mBJ gives LiBiO<sub>3</sub> (lithium bismuth oxide) (R-3, No. 148) an electron effective mass m* of 0.55 m_0.
SevenNet-0 (machine-learned potential) predicts that Sr<sub>3</sub>TiRu<sub>2</sub>O<sub>9</sub> (strontium titanium ruthenium oxide) (Cmmm, No. 65) (remark: without LO-TO splitting) has a highest-frequency Γ mode without LO–TO splitting of 693 cm^-1.
PBE gives La<sub>4</sub>Y<sub>2</sub>O<sub>9</sub> (lanthanum yttrium oxide) (C2/m, No. 12) (ε<sub>biax</sub> = +3% in the (001) plane) a distance from La to its farthest first-shell neighbor of 2.805 Å and a lattice strain Δd/d<sub>0</sub> of the (001) planes of -3.914 %.
PBEsol gives Ni<sub>3</sub>Al<sub>4</sub> intermetallic (C2/m, No. 12) (with the lattice vectors of Ni<sub>3</sub>Sn<sub>4</sub>) a mean nearest-neighbour distance of 2.480 Å and a d<sub>avg</sub> (Al site to first-shell neighbours) of 2.604 Å.
SevenNet-0 (machine-learned potential) gives h-MgO (P63/mmc) (at 12 GPa) a min. optical phonon freq. at Γ (imag. as negative) of 282.6 cm^-1.
PET-MAD-S 1.6 (machine-learned potential) predicts that KAl<sub>2</sub>Ga intermetallic (F-43m, No. 216) has a c<sub>11</sub> of 53.55 GPa, a c<sub>12</sub> of 27.45 GPa and a c<sub>44</sub> of -27.73 GPa.
MACE-MPA-0 (machine-learned potential) predicts that Rb<sub>4</sub>ZrSe<sub>4</sub> (rubidium zirconium selenide) (P-43m, No. 215) (with the lattice vectors of Rb<sub>4</sub>TiSe<sub>4</sub>) has a B<sub>0</sub> of 18 GPa.
Experimentally, FePt3 (Pm-3m) has a volume of 14.42 Å³/atom (diffraction). PBE gives L12 FePt<sub>3</sub> (Pm-3m, No. 221) (remark: not the ground state) a V/N of 15.0 Å³ per atom.
MS2 predicts that a 2D sheet of SnTaS<sub>2</sub>Se<sub>2</sub> (in-plane ε<sub>xx</sub> = ε<sub>yy</sub> = +1.6%) has a N(E) within ~0.2 eV of E<sub>F</sub> of 0.392 states/eV per atom.
When NbN (Fm-3m) is measured, the shear modulus is 165 GPa (Voigt average of elastic constants measured by neutron scattering), the Young's modulus is 360 GPa (cubic, 298 K), the C11 is 608 GPa (295 K, neutron scattering) and the C12 is 134 GPa (295 K, neutron scattering). PBEsol gives δ-NbN a N(E) within ~0.2 eV of E<sub>F</sub> of 0.433 states/eV per atom, an average electron speed at the Fermi level of 9.002 10⁵ m/s, a VRH shear modulus G of 136.9 GPa, an E<sub>VRH</sub> of 361.7 GPa, a c<sub>11</sub> of 716.2 GPa and a c<sub>12</sub> of 146.4 GPa.
SevenNet-0 (machine-learned potential) predicts that GaAlNAs (P-6m2) (remark: doubtful: it relaxed to a cell whose proportions differ from the given one's by over 8%; without LO-TO splitting) has a highest-frequency Γ mode without LO–TO splitting of 425 cm^-1.
Experimentally, GeO2 (rutile-type, P42/mnm) has a highest zone-centre phonon of 873 cm⁻¹ (300 K, micro-Raman spectroscopy). PBEsol predicts that α-cristobalite GeO<sub>2</sub> (remark: without LO-TO splitting) has a highest-frequency Γ mode without LO–TO splitting of 908 cm^-1.
MACE-MPA-0 (machine-learned potential) gives Sr4Bi2O (I4/mmm) a VRH shear modulus G of 25.76 GPa, an E<sub>VRH</sub> of 63.66 GPa, a c<sub>11</sub> of 79.18 GPa, a c<sub>12</sub> of 20.75 GPa, a c<sub>13</sub> of 21.24 GPa and a c<sub>33</sub> of 76.67 GPa.
PBEsol predicts that NaScZn<sub>4</sub>P<sub>4</sub> (sodium scandium zinc phosphide) (P2/m, No. 10) has a min. optical phonon freq. at Γ (imag. as negative) of 81.87 cm^-1.
SevenNet-l3i5 (machine-learned potential) predicts that Sr<sub>4</sub>ScNbO<sub>8</sub> (strontium scandium niobium oxide) (C2/m, No. 12) has a VRH shear modulus G of 63.70 GPa and an E<sub>VRH</sub> of 161.3 GPa.
When Ga0.75Al0.25As (alloy, F-43m) is measured, the band gap is 1.81 eV (film, 300 K, direct, reflectivity). PBEsol gives ordered Ga<sub>0.75</sub>Al<sub>0.25</sub>As (Pm, No. 6) (ε<sub>biax</sub> = -1% in the (001) plane) a calculated minimum direct band gap of 0.716 eV.
PBEsol predicts that ordered Mg<sub>0.375</sub>Cd<sub>0.25</sub>Zn<sub>0.375</sub>S (Cmm2, No. 35) has a calculated minimum direct band gap of 2.119 eV.
Stillinger-Weber (force field) gives ordered ZnS<sub>0.5</sub>Se<sub>0.5</sub> (P3m1, No. 156) (ε<sub>biax</sub> = +1.5% in the (0001) plane) a strain energy of 3.971 meV/atom and a half-trace of the in-plane stress tensor (compression negative) of 1.974 GPa.
revPBE predicts that Ga<sub>3</sub>PAs<sub>2</sub> (P3m1, No. 156) has a calculated minimum direct band gap of 0.445 eV.
LDA gives Sn<sub>2</sub>AlTaO<sub>6</sub> (tin aluminum tantalum oxide) (P4/mmm, No. 123) a calculated density of 7.673 g/cc, a mean nearest-neighbour distance of 2.046 Å, a cell parameter a of 3.898 Å, a c lattice constant of 7.712 Å and a mean bond length between the Sn site and its 12 nearest neighbours of 2.755 Å.
When Sn (I41/amd) is measured, the volume is 27.05 Å³/atom (diffraction). PET-OMat-S (machine-learned potential) predicts that beta-Sn has a V/N of 28.5 Å³ per atom.
PBEsol+U gives a sheet of NiIBr (remark: doubtful) an electron affinity χ of 4.40 eV.
PBE gives Fe<sub>2</sub>Ni intermetallic (P-3m1, No. 164) (ε<sub>biax</sub> = -2% in the (0001) plane) a V/N of 11.2 Å³ per atom.
PBE gives high-temperature clinoenstatite (MgSiO<sub>3</sub>) (ε<sub>biax</sub> = -0.75% in the (001) plane) (remark: doubtful) a hole effective mass m<sub>h</sub>* harmonically averaged over directions of 3.583 m_0.
MACE-MPA-0 (machine-learned potential) gives InAlS<sub>3</sub> (indium aluminum sulfide) (R3c, No. 161) (remark: without LO-TO splitting) a highest-frequency Γ mode without LO–TO splitting of 329 cm^-1.
In the lab, Si0.5Ge0.5 (alloy, amorphous) shows an optical gap of 1.45 eV (film, hydrogenated a-Si,Ge:H, about 50 at.% Ge, glow discharge, Tauc plot). LDA predicts that SiGe (R-3m) has a calculated bandgap energy of 0.39 eV.
r2SCAN+rVV10 gives Sr<sub>2</sub>SnPbO<sub>6</sub> (strontium tin lead oxide) (Fm-3m, No. 225) a calculated bandgap energy of 0.46 eV.
PBE gives Ho<sub>3</sub>NiAl<sub>10</sub> intermetallic (Pmmm, No. 47) a cell parameter a of 4.022 Å, a length of lattice vector b of 4.271 Å and a c lattice constant of 15.97 Å.
MACE-MPA-0 (machine-learned potential) predicts that ordered MgHf<sub>0.5</sub>Zr<sub>0.5</sub>O<sub>3</sub> (P4/mmm, No. 123) has a V/N of 13.8 Å³ per atom.
HSE06 predicts that a sheet of TiS2 has an electron affinity χ of 5.44 eV.
r2SCAN+D3(BJ) gives InB<sub>7</sub>P<sub>8</sub> (Pmm2, No. 25) a N(E) within ~0.4 eV of E<sub>F</sub> of 0.084 states/eV per atom.
PBE gives anti-CdI2-type Ti2O (P-3m1) (at 6 GPa) a V/N of 12.0 Å³ per atom.